Calculated properties

When KBeP in P-6m2 is calculated with HSE06, the bulk elastic modulus is 48 GPa.
We ran HSE06 on HfZrTa2Si2 in I4mm and found that its bulk elastic modulus is 172 GPa.
When SrCaMgTe3 in C2/c is calculated with GW (G0W0 from r2SCAN), the theoretical direct band gap is 3.132 eV.
We ran r²SCAN on Ni4AlGe3 in Im-3m and found that its volume is 12.2 A^3/atom.
When BiSb3P4Se4 in P1 (on the lattice of BiSb3P4S4) is calculated with TASK, the theoretical energy gap is 1.02 eV.
We ran PET-MAD-S 1.6 (machine-learned potential) on In3NAs2 in P3m1 (-2% biaxial strain in the (10-10) plane) and found that its strain energy is 7.053 meV atom⁻¹ and its avg. in-plane stress (+ = tension) is -2.430 GPa.
When CoPSe in P2_13 is calculated with LDA, the E_f is -0.60 eV/atom.
We ran MEAM (force field) on hcp Rh in P63/mmc and found that its volume is 13.7 A^3/atom. As measured, Rh (Fm-3m) has a volume of 13.75 Å³/atom (diffraction).
When BaRaCaWO6 in F-43m is calculated with r2SCAN+D3(BJ), the E_f is -3.09 eV/atom.
We ran optB88-vdW on Mg3IrNi2In3 in P-62m and found that its volume is 17.5 A^3/atom.
We ran r²SCAN on wurtz-stannite Cu2ZnSiS4 (+2.25% uniaxial strain along [001], other dimensions held) (remark: without LO-TO splitting) and found that its highest phonon wavenumber at q = 0 (without LO–TO splitting) is 507 cm-1.
When TiRhZn in P-3m1 is calculated with HSE06 (remark: doubtful: it includes the strain energy of another functional's geometry), the E_f is -0.72 eV/atom.
We ran HSE06 on ScGa4AlN6 in P3m1 and found that its theoretical energy gap is 3.26 eV.
When HfMnCu3Zn in R3m is calculated with PBEsol (remark: not the ground state), the magnetic moment is 0.44 μ_B/atom.
We ran PET-OMat-S (machine-learned potential) on Li2YGaTe4 in I-4 and found that its lowest optical phonon frequency at Γ (imaginary shown as negative) is 39.40 cm-1.
We ran PBEsol on MgAg3 in P6_3/mmc and found that its bulk resistivity at room temperature is 3.2 uOhm cm.
We ran PET-OMat-S+D3(BJ) (machine-learned potential) on HfSSe in P3m1 (-2.4% biaxial strain in the (0001) plane) and found that its strain energy is 12.36 meV atom⁻¹ and its avg. in-plane stress (+ = tension) is -3.719 GPa.
When ordered In0.5Ga0.25Al0.25As in I-4 is calculated with PBEsol, the theoretical energy gap is 0.36 eV.
We ran rVV10 on SrAgPd2Ga in I-4m2 and found that its volume is 22.0 A^3/atom.
When In6GaNAs6 in R3m is calculated with PBEsol, the electronic DOS in a window of about ±0.4 eV centered on the Fermi energy is 0.111 states/eV per atom.
We ran r²SCAN on RhPt5 in C2/m (+3.6% uniaxial strain along [100], other dimensions held) (remark: without LO-TO splitting) and found that its highest phonon wavenumber at q = 0 (without LO–TO splitting) is 186 cm-1.
When BaAlGaO4 in P1 is calculated with vdW-DF3-opt2, the electron effective mass m* is 0.40 m0.
We ran r²SCAN on SrAu2O2 in I41/amd (remark: without LO-TO splitting) and found that its highest phonon wavenumber at q = 0 (without LO–TO splitting) is 551 cm-1.
When ZrSc2Pt3Pd3In3 in Imm2 is calculated with PBEsol, the volume is 17.3 A^3/atom.